DFT results

compound & space group & functional & remark & result & experiment \\
\hline
SnV$_3$ (130) surface & Cmcm & r²SCAN & - & surface energy σ 1.71 J/m² & - \\
Ir$_7$Cr$_3$ & C2/m & r²SCAN, from the Fermi surface & - & mean free-carrier plasma frequency ω$_{pl}$ 3.84 eV & - \\
Sr$_2$GeSe$_4$ & P2$_1$/m & r²SCAN+rVV10 & - & formation energy from the elements -1.50 eV atom⁻¹ & - \\
CoTbGe (101) surface & Pnma & r²SCAN & - & E$_{ad}$ (intact H$_2$O, r2SCAN) -0.89 eV & - \\
Bi$_2$Cs$_3$Br$_9$ & P$\bar{3}$m1 & r²SCAN+rVV10 & - & relative area of the {0001} form in the equilibrium morphology 33.8 % & - \\
cubic Mg$_3$As$_2$ & Ia$\bar{3}$ & r²SCAN+rVV10 & - & compression modulus 56 GPa & - \\
AlSbTe & Pnma & HSE06 & - & calculated bandgap 1.40 eV & - \\
AlInN$_2$ & Pmc2$_1$ & r²SCAN+rVV10 & - & flatness of the Wulff construction 1.029; mean surface energy of the equilibrium morphology 2.19 J/m²; E$_f$ of a 5 nm nanoparticle -0.650 eV atom⁻¹ & - \\
NiAs-type NbS & P63/mmc & r²SCAN+rVV10 & - & volume per atom 15.5 Å^3/atom & volume 15.42 Å³/atom (diffraction) \\
Al$_2$Fe$_2$Se$_5$ & P$\bar{3}$m1 & r²SCAN+rVV10 & - & exfoliation energy 15.7 meV Å⁻²; exfoliation energy excluding the vdW contribution 2.59 meV Å⁻² & - \\
GaPt$_6$Tb$_2$ & C2/m & r²SCAN & - & compression modulus 170 GPa & - \\
Fe$_4$NbMg & F$\bar{4}$3m & r²SCAN & - & mean E$_{vac}$ for a set of vacancies 2.45 eV & - \\
In$_3$NaAs$_2$Se$_2$ (100) surface & P$\bar{4}$m2 & r²SCAN+rVV10 & may be polar & surface energy σ 0.63 J/m² & - \\
SnPdLi$_2$ & F$\bar{4}$3m & r²SCAN & - & volume per atom 15.9 Å^3/atom & - \\
Zr$_4$O (10$\bar{1}$0) surface & R$\bar{3}$ & r²SCAN & - & surface energy σ 1.92 J/m² & - \\
In$_5$IrSc & P4/mmm & r²SCAN & - & volume per atom 21.9 Å^3/atom & - \\